First-principles data

trigonal CuCo2 [P-3m1, trigonal] by PBEsol → magnetic moment 1.1 μB per atom
rhombohedral Ag3BS3 [R-3c, rhombohedral] by PBE → atomic volume 21 Å^3/atom
tetragonal Hf2SrBaO6 [P4/mmm, tetragonal], -0.8% strain applied along the [100] axis by CHGNet 0.3.0+D3(BJ) (machine-learned potential) → atomic volume 14 Å^3/atom
tetragonal V2InAgO6 [P4/mmm, tetragonal], under 16 GPa pressure by PET-OMat-S (machine-learned potential) → atomic volume 11 Å^3/atom
antiperovskite Na3OI, +1.2% biaxial strain parallel to (001) by HSE06@PBE → calculated minimum direct band gap 3.409 eV
ZrTiGe2 [Amm2], +1.5% uniaxial strain along [100], other dimensions held by PET-OMat-S (machine-learned potential) → energy relative to the unstrained structure 2.592 meV atom⁻¹, tension-positive uniaxial stress 2.981 GPa
monoclinic InScY2N4 [P2/m, monoclinic], -1.5% biaxial strain parallel to (010) by MACE-MPA-0+D3(BJ) (machine-learned potential) → energy relative to the unstrained structure 7.146 meV atom⁻¹, mean in-plane stress σ_∥ (positive = tensile) -5.907 GPa
wolframite-type ScTaO4 [P2/c] by SCAN (remark: doubtful: it includes the strain energy of another functional's geometry) → total-energy difference E − E_P-4m2 -152.0 meV atom⁻¹
rhombohedral Be2RbBO3F2 [R32, rhombohedral] by SevenNet-l3i5 (machine-learned potential) → atomic volume 13 Å^3/atom; vs experimental value: volume = 12.53 Å³/atom (293 K, diffraction)
tetragonal GeSiO4 [I41md, tetragonal], +0.75% strain applied along the [001] axis by rigid-ion Morse (force field) → atomic volume 9 Å^3/atom
monoclinic Ni2PdPtFe2 [P2/m, monoclinic], shear strain of +0.75% between the [001] and [010] directions by EAM (force field) → energy relative to the unstrained structure 0.094 meV atom⁻¹, σ_shear 0.320 GPa
InGa5P6 [Cm], -1.5% biaxial strain in the (001) plane by LDA → calculated bandgap 1.1 eV